{"formula": "Ti2AlN", "sg": "P63/mmc", "case": "As substituting for Al, 1 in 8", "xc": "mBEEF", "electronic DOS in a window of about ±0.4 eV centered on the Fermi energy [states/eV per atom]": 0.415}
{"formula": "V3MoS8", "sg": "P1", "xc": "rVV10", "electronic DOS in a window of about ±0.4 eV centered on the Fermi energy [states/eV per atom]": 0.484, "DOS spin polarization near E_F [%]": -19.11, "largest atomic spin magnetic moment [μB]": 0.807}
{"formula": "Al2CuRh2FeTi2", "sg": "P-4m2", "case": "neutral antisite titanium on the rhodium sublattice (Ti_{Rh}) (site 1 of 2), 32-atom simulation cell, with respect to the elemental phases", "xc": "r2SCAN", "formation energy E_f [eV]": 2.3}
{"formula": "SnRuLa3", "case": "(010)-oriented slab, approximately 7 Å thick, indexed in the ordered unit cell, with Lu on the outermost La sites", "xc": "PBEsol", "work function [eV]": 3.1}
{"formula": "SnTaTi2", "sg": "P42/mmc", "case": "titanium-site zirconium (Zr_{Ti}), 1 out of 16", "xc": "r2SCAN", "electronic DOS in a window of about ±0.4 eV centered on the Fermi energy [states/eV per atom]": 1.310}
{"formula": "VSn2", "sg": "P6422", "case": "(0001) surface, 4.9 Å film", "xc": "HSE06", "computed electronic band gap [eV]": 0.0}
{"formula": "ordered InP0.75Sb0.25", "sg": "P1", "case": "antimony-site tin (Sn_{Sb}), 1 out of 4", "xc": "HSE06", "computed E_gap (HOMO-LUMO) [eV]": 0.000}
{"formula": "AgCdGaTe3", "sg": "Cc", "xc": "r2SCAN", "heat of formation [eV atom⁻¹]": -0.4}
{"formula": "AlCu2PtSc4(11-20) slab", "sg": "R-3m", "case": "d_slab = 11.5 Å", "xc": "PET-MAD-S 1.6 (machine-learned potential)", "surface energy [J m-2]": 1.4}
{"formula": "VZr4CN4(110) slab", "sg": "I4mm", "case": "d_slab = 4.5 Å", "xc": "r2SCAN+rVV10", "work function [eV]": 2.8}
{"formula": "tetragonal PtS", "case": "platinum-site zirconium (Zr_{Pt}), 1 out of 16", "experiment": "undoped PtS (P42/mmc): optical gap 1.4 eV (at an unstated temperature, by diffuse reflectance)", "xc": "optB86b-vdW", "computed widest band gap in the vicinity of the Fermi level [eV]": 0.251, "computed E_gap (HOMO-LUMO) [eV]": 0.000}
{"formula": "ordered Ta0.375Nb0.625", "sg": "P4/mmm", "case": "neutral vacancy on the tantalum sublattice (V_{Ta}) (site 2 of 2), 32-atom host supercell", "xc": "TASK", "electronic DOS in a window of about ±0.4 eV centered on the Fermi energy [states/eV per atom]": 1.245}
{"formula": "Ti8C2N3", "sg": "C2/m", "case": "(110) surface, 10.2 Å film", "xc": "PET-OMAD-S (machine-learned potential)", "surface energy [J m-2]": 2.3}
{"formula": "Ni3Pt3Co(11-20) slab", "sg": "R3m", "case": "d_slab = 4.0 Å", "xc": "r2SCAN", "remark": "doubtful: it includes the strain energy of another functional's geometry", "surface energy [J m-2]": 2.1}
{"formula": "ordered Mg0.5Zn0.5Ga3", "sg": "P4/mmm", "xc": "PBEsol", "unit cell dimension a [angstrom]": 4.066, "unit cell dimension c [angstrom]": 8.421}
{"formula": "CuI2Cl", "sg": "P21/m", "xc": "r2SCAN", "mass density [g/cm3]": 4.777, "avg. NN distance r_NN [angstrom]": 2.432, "unit cell dimension a [angstrom]": 4.032, "lattice parameter b [angstrom]": 12.16, "unit cell dimension c [angstrom]": 5.132, "conventional unit-cell parameter β [°]": 102.8}
{"formula": "NiCoFe2Sn4Zr4", "sg": "P4", "xc": "mBEEF", "remark": "doubtful: it includes the strain energy of another functional's geometry", "heat of formation [eV atom⁻¹]": -0.4}
{"formula": "InHS", "sg": "P-1", "case": "neutral H vacancy, 24-atom cell, from the pure elements", "xc": "HSE06+D3(BJ)", "remark": "doubtful: it includes the strain energy of another functional's geometry", "formation energy E_f [eV]": 2.3}
{"formula": "Ga4NPAs2", "sg": "Amm2", "case": "neutral vacancy on the gallium sublattice (V_{Ga}) (next to 2 N), 32-atom simulation cell, with respect to the elemental phases", "xc": "r2SCAN+D4", "formation energy E_f [eV]": 2.3}
{"formula": "InAg2(010) slab", "sg": "Pnma", "case": "d_slab = 4.2 Å", "xc": "r2SCAN", "surface energy [J m-2]": 0.7}
{"formula": "Co2Pd2Ni5", "sg": "C2/m", "case": "(100) surface, 10.2 Å film", "xc": "MACE-MPA-0 (machine-learned potential)", "surface energy [J m-2]": 2.7}
{"formula": "NiPt2CoFe6(110) slab", "sg": "P4mm", "case": "d_slab = 5.8 Å", "xc": "r2SCAN", "avg. NN distance r_NN [angstrom]": 2.468, "film thickness t from the outermost nuclear positions [angstrom]": 4.274, "minimum interatomic distance [angstrom]": 2.350}
{"formula": "Al7Cu", "sg": "Fm-3m", "case": "neutral vacancy on the aluminum sublattice (V_{Al}) (next to 10 Al and 2 Cu), 64-atom host supercell", "xc": "PBEsol", "electronic DOS in a window of about ±0.4 eV centered on the Fermi energy [states/eV per atom]": 0.397}
{"formula": "ordered Si0.5Ge0.5", "sg": "C2", "case": "neutral vacancy on the germanium sublattice (V_{Ge}) (site 3 of 3), 30-site supercell, μ_Ge at the Ge-rich limit", "xc": "HSE06", "remark": "doubtful: it includes the strain energy of another functional's geometry", "formation energy E_f [eV]": 3.9}
{"formula": "BrI", "sg": "Cmcm", "xc": "r2SCAN+D3(BJ)", "volume [Å³/atom]": 37}
{"formula": "Sn2AuPd9", "sg": "P4/mmm", "case": "neutral antisite tin on the palladium sublattice (Sn_{Pd}) (site 1 of 4), 24-atom host supercell", "xc": "rev-vdW-DF2", "electronic DOS in a window of about ±0.4 eV centered on the Fermi energy [states/eV per atom]": 0.594}
{"formula": "Ca2Cs2AsSb", "sg": "P4mm", "xc": "r2SCAN", "compression modulus [GPa]": 20}
{"formula": "Ag3Sb", "sg": "Pmmn", "experiment": "a = 4.85, b = 5.99, c = 5.24 Å (diffraction, on the paper's own axes)", "xc": "r2SCAN", "remark": "doubtful: the k-mesh, or the interpolation on it, may be too coarse", "unit cell dimension a [angstrom]": 4.892, "lattice parameter b [angstrom]": 5.993, "unit cell dimension c [angstrom]": 5.307}
{"formula": "Nb2Ta5C7", "sg": "R-3m", "case": "carbon-site boron (B_{C}) (site 2 of 4), doped with 4.76% boron", "xc": "PBEsol", "electronic DOS in a window of about ±0.4 eV centered on the Fermi energy [states/eV per atom]": 0.323}
{"formula": "Nb10Sn7", "sg": "P-31m", "xc": "HSE06", "electronic DOS in a window of about ±0.4 eV centered on the Fermi energy [states/eV per atom]": 0.494}
{"formula": "SnTi3", "sg": "Pm-3m", "case": "titanium-site scandium (Sc_{Ti}), doped with 16.7% scandium", "xc": "HSE06", "electronic DOS in a window of about ±0.4 eV centered on the Fermi energy [states/eV per atom]": 0.919}
{"formula": "WUC2(001) slab", "sg": "Pnma", "case": "d_slab = 11.0 Å", "xc": "PBEsol+SOC", "electronic DOS in a window of about ±0.2 eV centered on the Fermi energy [states/eV per atom]": 1.324}